Benchmark for C6H6I2N2O (P-1)

### Volume
| source | value | notes |
|---|---|---|
| r²SCAN+D3(BJ)-ATM | 13.3 Å³/atom | calculated |
| rVV10 | 13.12 Å³/atom | calculated |
| r²SCAN+D3(BJ) | 13.16 Å³/atom | calculated |
| r²SCAN+rVV10 | 12.96 Å³/atom | calculated |
| HSE06+D3 | 13.74 Å³/atom | calculated |
| experiment | 13.46 Å³/atom | 293 K, diffraction |